Calculated properties

formula & symmetry & system & method & result & experiment \\
\hline
MoCoCdAl9 & P-6m2 & - & PET-OMat-S (machine-learned potential) & Voigt–Reuss–Hill shear modulus 18.33 GPa; Young's modulus (Voigt–Reuss–Hill average) 50.22 GPa; c$_{11}$ 131.5 GPa; c$_{12}$ 75.10 GPa; c$_{13}$ 60.63 GPa; c$_{33}$ 51.94 GPa & - \\
B$_{4}$P$_{3}$N & No. 215 & - & SevenNet-l3i5 (machine-learned potential) & Voigt–Reuss–Hill shear modulus 125.0 GPa; Young's modulus (Voigt–Reuss–Hill average) 296.7 GPa; c$_{11}$ 271.3 GPa; c$_{12}$ 101.3 GPa; c$_{44}$ 161.8 GPa; Voigt-Reuss-Hill Poisson ratio ν$_{VRH}$ 0.187 & - \\
hafnium monocarbide & No. 194 & started as wurtzite & PET-MAD-S 1.6 (machine-learned potential) & Voigt–Reuss–Hill shear modulus 107.3 GPa; Young's modulus (Voigt–Reuss–Hill average) 266.1 GPa; energy relative to the rock-salt phase 247.7 meV/atom; Voigt-Reuss-Hill Poisson ratio ν$_{VRH}$ 0.240 & HfC (Fm-3m): shear modulus 179 GPa (ceramic, 298 K, self-bonded sintered compact), Young's modulus 410 GPa (reference value at or below room temperature); HfC (cubic, Fm-3m): Poisson's ratio 0.18 \\
TlScS$_{2}$ & No. 194 & - & DFT (PBEsol) & Voigt–Reuss–Hill shear modulus 32.18 GPa; Young's modulus (Voigt–Reuss–Hill average) 81.28 GPa; c$_{11}$ 97.16 GPa; c$_{12}$ 32.97 GPa; c$_{13}$ 35.35 GPa & - \\
Cr$_{2}$AlVSe$_{6}$ & No. 146 & - & MACE-MPA-0 (machine-learned potential) & Voigt–Reuss–Hill shear modulus 36.41 GPa; Young's modulus (Voigt–Reuss–Hill average) 88.68 GPa; c$_{11}$ 112.8 GPa; c$_{12}$ 33.71 GPa; c$_{13}$ 25.93 GPa; c$_{33}$ 81.67 GPa & - \\
AlGa$_{3}$P$_{3}$N & No. 160 & - & DFT (PBEsol) & Voigt–Reuss–Hill shear modulus 54.95 GPa; Young's modulus (Voigt–Reuss–Hill average) 139.3 GPa; c$_{11}$ 177.4 GPa; c$_{12}$ 60.64 GPa; c$_{13}$ 54.35 GPa; c$_{33}$ 208.2 GPa & - \\
wurtzite indium(III) antimonide & - & - & PBE+D3 & Voigt–Reuss–Hill shear modulus 20.15 GPa; Young's modulus (Voigt–Reuss–Hill average) 52.14 GPa; c$_{11}$ 71.22 GPa; c$_{12}$ 31.13 GPa; c$_{13}$ 22.43 GPa; c$_{33}$ 85.25 GPa & InSb (F-43m): shear modulus 22.1 GPa (isotropic average of measured elastic constants); InSb (zincblende, F-43m): Young's modulus 61.9 GPa (isotropic polycrystal average) \\
SnMg3Hf4O12 & Im-3 & - & MACE-MPA-0 (machine-learned potential) & Voigt–Reuss–Hill shear modulus 94.64 GPa; Young's modulus (Voigt–Reuss–Hill average) 242.7 GPa; c$_{11}$ 348.0 GPa; c$_{12}$ 104.7 GPa; c$_{44}$ 79.93 GPa; Voigt-Reuss-Hill Poisson ratio ν$_{VRH}$ 0.282 & - \\
Ba$_{2}$Zr$_{2}$N$_{3}$F$_{3}$ & No. 99 & - & PET-MAD-S 1.6 (machine-learned potential) & Voigt–Reuss–Hill shear modulus 48.12 GPa; Young's modulus (Voigt–Reuss–Hill average) 121.7 GPa; Voigt-Reuss-Hill Poisson ratio ν$_{VRH}$ 0.265; longitudinal acoustic velocity (polycrystalline average) 5.213 km s⁻¹; isotropic aggregate V$_{S}$ 2.948 km s⁻¹; Debye temperature derived from elastic moduli 382.0 K & - \\
ordered PtSi$_{0.25}$Sn$_{0.75}$ & No. 6 & - & PET-MAD-S 1.6 (machine-learned potential) & Voigt–Reuss–Hill shear modulus 40.07 GPa; Young's modulus (Voigt–Reuss–Hill average) 109.0 GPa; Voigt-Reuss-Hill Poisson ratio ν$_{VRH}$ 0.359; longitudinal acoustic velocity (polycrystalline average) 3.734 km s⁻¹; isotropic aggregate V$_{S}$ 1.749 km s⁻¹; Debye temperature derived from elastic moduli 221.8 K & - \\
In$_{2}$GaAlO$_{6}$ & No. 146 & - & MACE-MPA-0 (machine-learned potential) & Voigt–Reuss–Hill shear modulus 79.49 GPa; Young's modulus (Voigt–Reuss–Hill average) 207.9 GPa; c$_{11}$ 314.4 GPa; c$_{12}$ 152.3 GPa; c$_{13}$ 109.7 GPa; c$_{33}$ 262.9 GPa & - \\
BePr$_{3}$PS$_{4}$ & No. 215 & - & PET-OMat-S (machine-learned potential) & Voigt–Reuss–Hill shear modulus 27.76 GPa; Young's modulus (Voigt–Reuss–Hill average) 73.37 GPa; c$_{11}$ 96.82 GPa; c$_{12}$ 54.17 GPa; c$_{44}$ 33.13 GPa & - \\